Within DFT (PBEsol), the (001) facet of PtGe₄ [P4/nbm, #125] (9.7 Å film) is found to have a vacuum work function of 4.63 eV. Within DFT (PBE), MgLi [R-3m] is found to have an electronic density of states near the Fermi level (within about 0.4 eV) of 0.414 states/eV per atom. Within PBE+D3(BJ), a freestanding sheet of tetradymite (Bi₂Te₂S) (1 layer) is found to have an electron affinity of 4.37 eV. The (001) facet of Mn₂Ru₃ [Immm, #71] (13.3 Å film) was studied in DFT (PBE) (remark: not the ground state), where its E_surf equals 2.72 J m⁻². Within DFT (PBE), Li4BaSe2I2 [P4/mmm] is found to have an elastic stiffness coefficient c13 of 11.48 GPa, an elastic stiffness coefficient c33 of 29.71 GPa and an elastic stiffness coefficient c44 of 5.34 GPa. The (100) surface of GaAl2As3 [I-4m2] (10.0 Å film) was studied in DFT (PBEsol), where its calculated E_g equals 0.69 eV. Within DFT (PBE), the (100) facet of SnPtTe₄ [C2/m, #12] (16.4 Å film) is found to have an electronic density of states near the Fermi level (within about 0.2 eV) of 0.398 states/eV per atom. The (001) surface of ZrGeO4 [I41/a] (5.3 Å film) was studied in HSE06 hybrid DFT, where its calculated lowest direct bandgap equals 5.606 eV. Within DFT (PBEsol), the (100) facet of Hf₄PtCd [C2/m, #12] (5.6 Å film) is found to have a calculated E_g of 0.00 eV. Within SevenNet-0 (machine-learned potential), AgCuCl₂ [P3m1, #156] (remark: without LO-TO splitting) is found to have a highest Γ-point phonon frequency of 253 1/cm. Within DFT (PBE), a substitutional tin impurity at the gallium site in InGaBi₂ [P4̄m2, #115] (12.5% Sn) (remark: doubtful: the k-mesh, or the interpolation on it, may be too coarse) is found to have an electronic density of states near the Fermi level (within about 0.4 eV) of 0.356 states/eV per atom. Within DFT (PBEsol), a neutral zinc monovacancy (site 2 of 3) in MgZn₅O₆ [R3, #146] (24-atom cell, from the pure elements) is found to have a ΔE_f of 5.75 eV. The (111) surface of Ag3Zn [Pm-3m] (11.5 Å film) was studied in PET-MAD-S 1.6 (machine-learned potential), where its E_surf equals 0.89 J m⁻². Within DFT (PBEsol), anatase-type ZrO2 [I41/amd] is found to have an atomic volume of 14.2 Å³ per atom. Experimentally, ZrO2 (P21/c) has a volume of 11.73 Å³/atom (298 K, diffraction). Within vdW-DF-cx, the (112̄0) facet of MgCdZn₂S₄ [R3m, #160] (7.8 Å film) (remark: doubtful: it includes the strain energy of another functional's geometry) is found to have an E_surf of 0.64 J m⁻². The (110) facet of B2 NiAl (4.0 Å film) was studied in DFT (PBEsol), where its electronic density of states near the Fermi level (within about 0.2 eV) equals 0.712 states/eV per atom. Within DFT (PBE), the (010) surface of iridarsenite (IrAs2) [P21/c] (6.1 Å film) is found to have an electron affinity of 4.49 eV. Pb₄HfTiSn₂O₁₂ [I4mm, #107] was studied in DFT (PBEsol), where its mass density equals 9.174 g/cc, its average nearest-neighbor distance ⟨d_NN⟩ equals 2.096 Å, its a equals 5.720 Å, its lattice parameter c equals 16.43 Å, its avg. distance from Ti to its 6 NNs equals 1.984 Å and its avg. distance from Hf to its 6 NNs equals 2.071 Å. Within DFT (PBE), the (001) surface of ZrSi2 [Cmcm] (3.7 Å film) is found to have a vacuum work function of 4.25 eV. When ZrSi2 (Cmcm) is measured, the work function is 3.8 eV (298 K). The (100) facet of ZrAgZnC₂ [I4̄m2, #119] (6.1 Å film) was studied in DFT (PBE), where its E_surf equals 0.76 J m⁻². Within MACE-MPA-0 (machine-learned potential), the (112̄0) facet of In₂CS [P3m1, #156] (5.7 Å film) is found to have an E_surf of 0.60 J m⁻². A neutral platinum monovacancy in vacancy-ordered double perovskite Rb₂PtCl₆ (36-atom cell, from the pure elements) was studied in DFT (PBE), where its ΔE_f equals 5.67 eV. The (110) facet of Ti₂VN₃ [I4/mmm, #139] (8.3 Å film) was studied in r2SCAN meta-GGA, where its average nearest-neighbor distance ⟨d_NN⟩ equals 2.025 Å, its geometric slab thickness excluding atomic radii equals 6.596 Å and its shortest interatomic contact equals 1.977 Å. The (112̄0) facet of ferroelectric LiNbO₃ [R3c, #161] (10.3 Å film) was studied in HSE06@PBE, where its VBM depth below vacuum equals 8.13 eV. Within PBE0, the (112̄0) facet of ilmenite CdSnO₃ [R3̄, #148] (8.2 Å film) is found to have an electron affinity of 4.80 eV. Within PET-OMAD-S (machine-learned potential), spinel MgIn₂S₄ is found to have an atomic volume of 22.3 Å³ per atom. Experiment gives it a volume of 21.80 Å³/atom (diffraction). The (001) facet of MgSb₂ [P2₁/m, #11] (8.4 Å film) was studied in DFT (PBEsol), where its vacuum work function equals 3.92 eV. Within DFT (PBEsol), Ta2Nb2C3 [R3m] is found to have an a of 3.111 Å, a lattice parameter c of 30.48 Å, a mass density of 11.38 g/cc, an average nearest-neighbor distance ⟨d_NN⟩ of 2.183 Å and a shortest interatomic contact of 2.137 Å. A sheet of WMoS4 (under +2% of biaxial strain in its plane) was studied in PBEsol+U, where its VBM depth below vacuum equals 5.73 eV. Within DFT-LDA, the (001) facet of alpha-MoSi₂ (7.8 Å film) is found to have a vacuum work function of 4.65 eV. In the lab, MoSi2 (I4/mmm) shows a work function of 4.73 eV. Within r2SCAN meta-GGA, a (010) film of HfZrSi2 (about 11 Å thick (on the ordered crystal's own axes), with Nb for the outermost Zr) is found to have a vacuum work function of 4.32 eV. ScZr3Si4 [Imm2] was studied in WC, where its calculated E_g equals 0.00 eV.